DFT results

[r2SCAN+U] Ba4Ni5Si4O20 (C2/m): volume = 13.5 Å3/atom
[r2SCAN+rVV10] Rb₆Cu₂Pd₇S₁₂ (P2/m): volume = 23.8 Å3/atom
[r2SCAN] YMo₄Fe₈ (I4/mmm): volume = 14.2 Å3/atom
[r2SCAN+rVV10] VAg₂As₂ (P-4m2): volume = 20.3 Å3/atom
[r2SCAN] V₂SiSe₅ (P2₁/m): volume = 22.4 Å3/atom
[r2SCAN] Ta₂₆Ge (Im-3m), spin-paired calculation: volume = 18.0 Å3/atom
[r2SCAN+U] orthorhombic perovskite neodymium cobaltite: volume = 10.8 Å3/atom [experiment: NdCoO3 (Pm-3m): volume = 10.72 Å³/atom (diffraction)]
[r2SCAN+U] Ag2HfVO5 (P-3): volume = 15.7 Å3/atom